First-principles data

Mg4 O1 Sb2 (space group I4/mmm)
functional: r²SCAN
remark: doubtful: it includes the strain energy of another functional's geometry
formation energy: -1.12 eV/atom

(11-20)-oriented C2 Hf1 Si1 surface (space group R3m), 9.9 Å slab
functional: PBEsol
mean distance to the nearest neighbour: 1.930 Å
distance between the film's outermost nuclei: 8.587 Å
shortest distance between two atoms: 1.815 Å

Bi1 Sb1 Te3, cadmium on the antimony site in a sheet, 1 out of 4
functional: MACE-MPA-0 (machine-learned potential)
substitution energy: -0.10 eV

ZrTi4N5 (space group C2/m), Sn substituting for Ti (site 2 of 2), 1 in 12
functional: PET-OMat-S (machine-learned potential)
substitution energy: 6.32 eV

NaCdSb (space group Pnma), Ga substituting for Cd, 1 in 8
functional: r²SCAN
lattice constant a: 7.927 Å
lattice constant b: 4.784 Å
lattice constant c: 8.474 Å
mean distance from the doped site to its 4 nearest neighbours: 2.836 Å
change in volume per atom: -0.562 %

(100)-oriented Ge2 Pd2 Sr1 surface (space group I4/mmm), 6.5 Å slab
functional: WC
density of states within about 0.2 eV of the Fermi level: 0.492 states/eV per atom

Hf1 Se8 Sn3 (space group R-3m), nitrogen on the selenium site (next to 3 Sn), 1 out of 16
functional: PBEsol
lattice constant a: 7.426 Å
lattice constant c: 18.84 Å
mean distance from the doped site to its 3 nearest neighbours: 2.137 Å
change in volume per atom: -4.126 %

Cd2 Se1 Te1 (space group P-4m2), neutral selenium-site vacancy, cell size N_atoms = 32
functional: PBEsol
computed widest gap near the Fermi level: 1.094 eV
computed gap between filled and empty levels: 1.094 eV

Co1 Nb1 O4 (space group C2/m)
functional: PBEsol
shortest distance between two atoms: 1.789 Å

(100)-oriented Cl1 K2 P1 Pb1 surface (space group Cmmm), 6.5 Å slab
functional: LDA
computed band gap: 0.00 eV

PtTe2 (space group P-3m1)
functional: PET-MAD-S 1.6 (machine-learned potential)
remark: doubtful: it relaxed to a cell whose proportions differ from the given one's by over 8%
volume: 26.5 Å³/atom
lab value: volume 24.43 Å³/atom (diffraction)

Na3LiI4 (space group P-43m)
functional: r²SCAN
computed widest gap near the Fermi level: 4.436 eV
computed gap between filled and empty levels: 4.436 eV

VTiO4 (space group Cmmm)
functional: PBE
density of states within about 0.2 eV of the Fermi level: 0.487 states/eV per atom
spin polarisation near the Fermi level: 99.64 %
largest spin moment on one atom: 0.953 μB

As1 B2 P1 (space group P-4m2), neutral hydrogen at an interstitial site, cell size N_atoms = 32
functional: AM05
net spin moment of the cell: 0.924 μB
largest spin moment on one atom: 0.075 μB

Li15 Si4 (space group I-43d)
functional: PBE+D4
remark: doubtful
density of states within about 0.4 eV of the Fermi level: 0.245 states/eV per atom

(001)-oriented B20 manganese monogermanide surface, 7.1 Å slab
functional: LDA
work function: 4.62 eV

Mo2 S7 Se1 W2 (space group Pm), neutral sulfur on the molybdenum site (next to 6 S), relative to the pure elements, supercell of 24 atoms
functional: PBE+D3(BJ)
formation energy: 5.81 eV

Bi2 I2 Mn1 P2 (space group R-3m), nanosheet, 1L
functional: rev-vdW-DF2
magnetic moment: 0.71 μB/atom

(110)-oriented copper aluminum ditelluride surface (space group I-42d), 8.5 Å slab
functional: PBE
remark: doubtful: it includes the strain energy of another functional's geometry
surface energy: 0.36 J/m2

Ge1 Ni2 Si1 (space group Pmc2_1)
functional: PBEsol
lowest optical phonon at the zone centre (negative if imaginary): 127.3 cm⁻¹

(11-20)-oriented CuPt-ordered In2PAs surface, 4.2 Å slab
functional: PBE+D3(BJ)
electron affinity: 3.42 eV

bismuth telluride, nanosheet
functional: HSE06@PBE
electron affinity: 4.13 eV

(110)-oriented silicon surface (space group Ia-3), 9.3 Å thick hydrogen-passivated film
functional: HSE06
computed band gap: 1.18 eV
lab value: bulk Si (Ia-3): band gap 0.03 eV (far-infrared transmission)

Bi2 Mn1 Se2 Te2 (space group R-3m), nanosheet, 1L
functional: LDA
remark: doubtful: it includes the strain energy of another functional's geometry
formation energy: -0.16 eV/atom